DFT results

[DFT-r2SCAN] Sn2P2Se6 (space group P2_1/c): formation energy = -0.28 eV per atom
[G0W0 from r²SCAN] Bi2Hg3S2Cl8 (space group C2/m), on the r2SCAN+rVV10 structure: calculated band gap = 4.61 eV; vs measured: band gap 3.26 eV (optical measurement)
[r²SCAN0] β-Ge3N4 (space group P6_3/m): lattice constant a = 7.990 Å, lattice constant c = 3.061 Å; vs measured: a = 8.028, c = 3.077 Å (β)
[an optimally tuned hybrid] zinc-blende BeS, on the r2SCAN structure: calculated band gap = 4.88 eV; vs measured: band gap 5.5 eV